{"formula": "L12 MnZn3", "sg": "Pm-3m", "xc": "DFT-r2SCAN", "theoretical bandgap energy [eV]": 0.00}
{"formula": "CuLaSi3", "sg": "I4mm", "xc": "anisotropic Eliashberg theory in PBEsol", "superconducting transition temperature from anisotropic Eliashberg theory [K]": 2.6}
{"formula": "CuHS", "sg": "P4/nmm", "xc": "r2SCAN+D4", "theoretical minimum direct band gap [eV]": 1.18}
{"formula": "defect chalcopyrite Ga2HgS4", "xc": "an optimally tuned hybrid (PBE-based)", "SR exact-exchange weight from optimal tuning [%]": 26.2, "spread of the Wannier function used for tuning [Å²]": 2.33}
{"formula": "YH2Se2Br", "sg": "P2_1/m", "xc": "DFT-r2SCAN", "m*_DOS,e [mₑ]": 0.85, "m*e along the lightest axis [mₑ]": 0.43, "largest principal value of the conduction-band effective mass tensor [mₑ]": 1.44, "energy separation to the next conduction band at the CBM [eV]": 0.80, "hole density-of-states effective mass [mₑ]": 1.78, "minimum eigenvalue of the hole effective-mass tensor [mₑ]": 0.36}
{"formula": "ZnCa2H6", "sg": "Fm-3m", "xc": "DFT (LDA)", "mass per unit volume [g cm⁻³]": 3.04}
{"formula": "NaScF4", "sg": "I41/a", "xc": "DFT-r2SCAN", "net magnetic moment μ [μB per atom]": 0.00}
{"formula": "Ti2ZrS6", "sg": "C2/m", "xc": "r2SCAN+rVV10", "wavenumber of the softest optical phonon [cm⁻¹]": 24, "max. Gamma-point phonon frequency (incl. LO/TO splitting) [cm⁻¹]": 387}
{"formula": "δ-AuSn", "sg": "P63/mmc", "xc": "PBEsol with the coupling to phonons", "Sommerfeld coefficient [mJ/(mol K²)]": 2.35}
{"formula": "wurtzite MgSe", "sg": "P63mc", "measured": "MgSe (phase not stated): density = 4.21 g/cm³, cohesive energy = 662 kJ/mol, or 3.43 eV per atom (heats of formation)", "xc": "r2SCAN+rVV10", "mass per unit volume [g cm⁻³]": 3.29, "E_hull (compound itself excluded from the hull) [meV/atom]": 19, "E_coh [eV per atom]": 3.71}
{"formula": "InSbS3", "sg": "Pnma", "xc": "DFT-r2SCAN", "electron effective mass [mₑ]": 0.44}
{"formula": "Na2TiWO6", "sg": "P21/c", "xc": "DFT-r2SCAN", "electronic dielectric constant": 6.12, "wavenumber of the softest optical phonon [cm⁻¹]": -184, "max. Gamma-point phonon frequency (incl. LO/TO splitting) [cm⁻¹]": 935, "highest principal index of refraction": 2.49, "largest principal component of the Born dynamical charge on titanium [e]": 8.29}
{"formula": "FeSr2O3", "sg": "Immm", "xc": "DFT-r2SCAN", "enthalpy of formation [eV per atom]": -2.50}
{"formula": "Ta3InSe6", "sg": "P-62m", "xc": "DFT-r2SCAN", "theoretical bandgap energy [eV]": 0.00}
{"formula": "AlCuBr4", "sg": "P-42c", "measured": "optical gap = 4.39 eV (powder, diffuse reflectance onset)", "xc": "HSE06+D3", "theoretical bandgap energy [eV]": 4.04}
{"formula": "SnHfS3", "sg": "Pnma", "xc": "DFT-HSE06", "enthalpy of formation [eV per atom]": -1.25}
{"formula": "BaRa3I8", "sg": "Pm-3m", "xc": "r2SCAN+rVV10", "net magnetic moment μ [μB per atom]": 0.00}
{"formula": "Zn2SrAs2", "sg": "P-3m1", "xc": "r2SCAN+rVV10", "effective hole mass mh* along the direction of largest mass [mₑ]": 0.62, "separation ΔE between the top valence band and the next lower band at the hole band edge [eV]": 0.00, "smallest splitting between the lowest and next conduction bands near the conduction band minimum [eV]": 0.57, "minimum VB1–VB2 splitting over states near the VBM [eV]": 0.00, "mean effective mass m* of the heavier charge carrier [mₑ]": 0.33}
{"formula": "CuAg2BaTe3", "sg": "P4/nmm", "xc": "DFT-r2SCAN", "average volume per atom [Å³ per atom]": 27.6}
{"formula": "TlBiTe2", "sg": "R-3m", "xc": "r2SCAN, of the electrons alone", "birefringence Δn": 0.276, "refractive index": 4.827}
{"formula": "kieserite-type MgSeO4·H2O", "sg": "C2/c", "xc": "DFT-r2SCAN", "average volume per atom [Å³ per atom]": 10.7}
{"formula": "Hg3Rb6Ge4O12", "sg": "P1", "xc": "r2SCAN with independent particles and HSE06's gap, where absorption reaches 1 per μm", "remark": "by direct transitions alone, 0.08 eV above the indirect gap", "optical absorption edge taken at α = 1 μm⁻¹ [eV]": 3.43}
{"formula": "Ti2Nd2O5Se2", "sg": "I4/mmm", "xc": "r2SCAN, of the electrons alone, at long wavelengths", "refractive index": 2.626, "birefringence Δn": 0.039}
{"formula": "CsCl-type CaPd", "sg": "Pm-3m", "xc": "r2SCAN, from the optical spectrum", "plasma frequency of the Drude term [eV]": 4.81}